First-principles data

Calculations on Cs₂ZrCl₆ [P-3m1, trigonal] (uniaxial strain ∥ [1-100]: +1%) with r²SCAN+D3(BJ)+SOC yield a V/N of 30.5 Å^3/atom. Experiment gives unstrained Cs2ZrCl6 (Fm-3m) a volume of 31.31 Å³/atom (diffraction). Calculations on LuSi₂TaO₈ [I-4m2, tetragonal] with PET-OMAD-S (machine-learned potential) yield a V/N of 10.8 Å^3/atom. With mBEEF, we obtain for SnSi₅ [P3m1, trigonal] (under biaxial strain of -1.5% in the (0001) plane) a V/N of 21.6 Å^3/atom. Calculations on GaAlIn2Sb4 [Cm] with AM05 yield a V/N of 32.3 Å^3/atom. With DFT (r2SCAN), we obtain for CsTlIn2I4 [P2/m] (-1% uniaxial strain along [010]) a V/N of 46.8 Å^3/atom. Calculations on Pt₃Zn [Cmmm, orthorhombic] with HSEsol+SOC yield a V/N of 14.4 Å^3/atom. Experiment gives Pt3Zn (Pm-3m) a volume of 14.75 Å³/atom (diffraction). Calculations on Cs₃NbSeTe₃ [R3m, rhombohedral] with DFT-PBEsol yield a V/N of 44.8 Å^3/atom. With vdW-DF, we obtain for SrSnO₃ [C2/m, monoclinic] a V/N of 16.3 Å^3/atom. Experiment gives SrSnO3 (Pnma) a volume of 13.07 Å³/atom (diffraction). Calculations on bcc Au with PET-OMAD-S (machine-learned potential) yield a V/N of 17.0 Å^3/atom. As measured, Au (Fm-3m) has a volume of 16.96 Å³/atom (diffraction). Calculations on LaPdMnGe₂ [I-4m2, tetragonal] with DFT (r2SCAN) yield a V/N of 19.6 Å^3/atom. Calculations on anhydrous copper nitroprusside (FeCuC₅N₆O) with r²SCAN+rVV10 yield a V/N of 19.3 Å^3/atom. Calculations on Ta₃TiRh₄ [I4/mmm, tetragonal] with DFT-PBEsol yield a V/N of 15.2 Å^3/atom. Calculations on Sc2AlSiGe [Imm2] with PET-OMat-S (machine-learned potential) yield a V/N of 18.3 Å^3/atom. Calculations on PtGe [R-3m, rhombohedral] with AM05 yield a V/N of 17.3 Å^3/atom. In the lab, PtGe (Pnma) shows a volume of 16.14 Å³/atom (diffraction). With SevenNet-l3i5 (machine-learned potential), we obtain for Sc₂In₂S [R-3m, rhombohedral] a V/N of 22.3 Å^3/atom. With DFT-PBEsol, we obtain for BaMgSe2 [Cmcm] a V/N of 28.8 Å^3/atom. Calculations on SrTaP2O8 [C2/m] with PET-OMAD-S (machine-learned potential) yield a V/N of 13.6 Å^3/atom. Calculations on GaAl₃BAs₅ [R3m, rhombohedral] (under biaxial strain of -0.75% in the (0001) plane) with DFT-PBEsol yield a V/N of 20.7 Å^3/atom. With GAM, we obtain for CsRbS2 [Imm2] a V/N of 41.4 Å^3/atom. Calculations on Nb₅Mo₃ [P4/mmm, tetragonal] (under biaxial strain of +2% in the (100) plane) with DFT (r2SCAN) yield a V/N of 17.4 Å^3/atom. With OFR2, we obtain for Ru₆GeSi₂ [P-62m, hexagonal] a V/N of 13.6 Å^3/atom. With vdW-DF3-opt1, we obtain for PdPtGe [P6₃mc, hexagonal] a V/N of 15.8 Å^3/atom. Calculations on Ti₂PtAl₅ [Cmmm, orthorhombic] with PET-MAD-S 1.6 (machine-learned potential) yield a V/N of 15.1 Å^3/atom. With PET-MAD-S 1.6+D3(BJ) (machine-learned potential), we obtain for CsRb₂MgBr₅ [Immm, orthorhombic] (under biaxial strain of +1.5% in the (100) plane) a V/N of 37.1 Å^3/atom. With OFR2, we obtain for Cu₃Zn₂Sb [P-3m1, trigonal] a V/N of 14.9 Å^3/atom. Calculations on Cd₂AlPO₂ [Cmc2₁, orthorhombic] with MACE-MPA-0 (machine-learned potential) yield a V/N of 17.3 Å^3/atom. Calculations on InP [I4/m, tetragonal] (at a pressure of 1 GPa) with DFT-PBEsol yield a V/N of 20.8 Å^3/atom. When InP (F-43m) at ambient pressure is measured, the volume is 25.27 Å³/atom (diffraction). Calculations on PdAuIn₂ [P4/mmm, tetragonal] with DFT (r2SCAN) yield a V/N of 18.7 Å^3/atom. With DFT (LDA), we obtain for AuS₂ [Pa-3, cubic] a V/N of 18.4 Å^3/atom. Calculations on CuAgBi₂O₄ [C2/m, monoclinic] with DFT (r2SCAN) yield a V/N of 17.5 Å^3/atom. With DFT-PBEsol, we obtain for CdSe [P2₁/m, monoclinic] (at a pressure of 1.5 GPa) a V/N of 26.9 Å^3/atom. As measured, CdSe (P63mc) at ambient pressure has a volume of 28.05 Å³/atom (diffraction). Calculations on Zn₈S₅Te₃ [P3m1, trigonal] with DFT (r2SCAN) yield a V/N of 22.8 Å^3/atom.